* trigonal Zn$_2$CdTeSe$_2$ in P3m1: PET-OMat-S+D3(BJ) (machine-learned potential) shear modulus (Hill average) 19.72 GPa, Young's modulus (Hill average) 52.62 GPa, elastic constant C11 83.03 GPa, elastic constant C12 38.84 GPa, elastic constant C13 34.43 GPa, elastic constant C33 94.76 GPa
* cubic ordered Na$_{0.75}$Li$_{0.25}$H in Pm-3m: PET-MAD-S 1.6+D3(BJ) (machine-learned potential) shear modulus (Hill average) 25.97 GPa, Young's modulus (Hill average) 57.86 GPa, highest zone-centre vibration of the computed cell 933.8 cm⁻¹, Poisson's ratio (Hill average) 0.114, longitudinal speed of sound in a polycrystal 6.543 km/s, transverse speed of sound in a polycrystal 4.318 km/s
* fcc Co: EAM (force field) shear modulus (Hill average) 59.92 GPa, Young's modulus (Hill average) 161.4 GPa, elastic constant C11 213.5 GPa, elastic constant C12 157.4 GPa, elastic constant C44 99.08 GPa, Poisson's ratio (Hill average) 0.347 [measured: Young's modulus = 199.7 GPa (β (fcc), 298 K), C11 = 225 GPa (298 K), C12 = 160 GPa (298 K), C44 = 92 GPa (298 K), Poisson's ratio = 0.337 (β (fcc), 298 K); Co (P63/mmc): shear modulus = 80 GPa (298 K)]
* orthorhombic Pd$_2$CoMn in Pmmm: MACE-MPA-0 (machine-learned potential) shear modulus (Hill average) 70.49 GPa, Young's modulus (Hill average) 183.8 GPa, Poisson's ratio (Hill average) 0.303, longitudinal speed of sound in a polycrystal 5.126 km/s, transverse speed of sound in a polycrystal 2.723 km/s, elastic Debye temperature 373.5 K
* Mg3Zn2O5 in C2/m: SevenNet-l3i5 (machine-learned potential) shear modulus (Hill average) 82.18 GPa, Young's modulus (Hill average) 209.8 GPa
* Ta3NbO10 in Pm: MACE-MPA-0 (machine-learned potential) (remark: doubtful: it relaxed to a cell whose proportions differ from the given one's by over 8%) shear modulus (Hill average) 24.29 GPa, Young's modulus (Hill average) 60.45 GPa, energy of mixing from Ta2O5 and Nb2O5 in the Pbam structure -0.355 meV/atom
* PtIr2Au3 in P4mm: PET-MAD-S 1.6 (machine-learned potential) shear modulus (Hill average) 47.56 GPa, Young's modulus (Hill average) 130.9 GPa, elastic constant C11 292.6 GPa, elastic constant C12 127.0 GPa, elastic constant C13 136.5 GPa, elastic constant C33 211.4 GPa
* monoclinic Al$_2$Sc$_2$YN$_5$ in C2/m: PET-OMat-S (machine-learned potential) shear modulus (Hill average) 116.3 GPa, Young's modulus (Hill average) 289.3 GPa, highest zone-centre vibration of the computed cell 650.6 cm⁻¹, energy of mixing from YSc4N5 and YAl4N5 in the C2/m structure 62.01 meV/atom
* cubic C in Fd-3m: MACE-MPA-0 (machine-learned potential) shear modulus (Hill average) 401.3 GPa, Young's modulus (Hill average) 876.9 GPa, elastic constant C11 738.1 GPa, elastic constant C12 169.2 GPa, elastic constant C44 505.3 GPa, Poisson's ratio (Hill average) 0.093 [measured: shear modulus = 536 GPa (diamond, isotropic-solid value), Young's modulus = 1143 GPa (diamond, CVD), C11 = 1076 GPa (diamond, 300 K), C12 = 125.2 GPa (diamond), C44 = 576 GPa (diamond, 300 K), Poisson's ratio = 0.07 (diamond, CVD)]
* rhombohedral CdPbF$_4$ in R-3m: DFT-PBE shear modulus (Hill average) 19.62 GPa, Young's modulus (Hill average) 54.34 GPa, elastic constant C11 95.48 GPa, elastic constant C12 68.15 GPa
* orthorhombic MoW$_2$Si$_6$ in C222: MACE-MPA-0 (machine-learned potential) shear modulus (Hill average) 187.4 GPa, Young's modulus (Hill average) 466.1 GPa, Poisson's ratio (Hill average) 0.244, longitudinal speed of sound in a polycrystal 7.973 km/s, transverse speed of sound in a polycrystal 4.642 km/s, elastic Debye temperature 645.3 K
* HfZrMo2W2 in Imm2: SevenNet-0 (machine-learned potential) shear modulus (Hill average) 41.78 GPa, Young's modulus (Hill average) 117.4 GPa, highest zone-centre vibration of the computed cell 206.7 cm⁻¹, energy of mixing from HfZrW4 and HfZrMo4 in the F-43m structure -3.227 meV/atom, Poisson's ratio (Hill average) 0.405, longitudinal speed of sound in a polycrystal 4.585 km/s
* orthorhombic Ga$_3$P$_2$N in Cmc2$_1$: DFT-PBEsol shear modulus (Hill average) 63.45 GPa, Young's modulus (Hill average) 159.5 GPa, energy of mixing from GaN and GaP in the P63mc structure 87.16 meV/atom, Poisson's ratio (Hill average) 0.257, Vickers hardness (empirical estimate) 9.582 GPa, longitudinal speed of sound in a polycrystal 6.399 km/s
* orthorhombic Sn$_3$SiGe$_2$ in Imm2: PET-OMAD-S (machine-learned potential) shear modulus (Hill average) 21.51 GPa, Young's modulus (Hill average) 56.72 GPa, highest zone-centre vibration of the computed cell 331.5 cm⁻¹, energy of mixing from SnGe and SnSi in the I-4m2 structure 6.198 meV/atom, Poisson's ratio (Hill average) 0.318, Vickers hardness (empirical estimate) 3.248 GPa
* orthorhombic Al$_2$B$_2$P$_3$N in Fmm2: DFT-PBEsol shear modulus (Hill average) 80.70 GPa, Young's modulus (Hill average) 202.7 GPa, highest zone-centre vibration of the computed cell 762.6 cm⁻¹, energy of mixing from AlBN2 and AlBP2 in the P-4m2 structure 134.2 meV/atom, Poisson's ratio (Hill average) 0.256, longitudinal speed of sound in a polycrystal 9.328 km/s
* monoclinic ordered Si$_{0.5}$Sn$_{0.375}$Ge$_{0.125}$ in Pm: PET-OMAD-S (machine-learned potential) shear modulus (Hill average) 29.19 GPa, Young's modulus (Hill average) 75.46 GPa, highest zone-centre vibration of the computed cell 441.2 cm⁻¹, energy of mixing from SiGe and SiSn in the Pm structure -4.176 meV/atom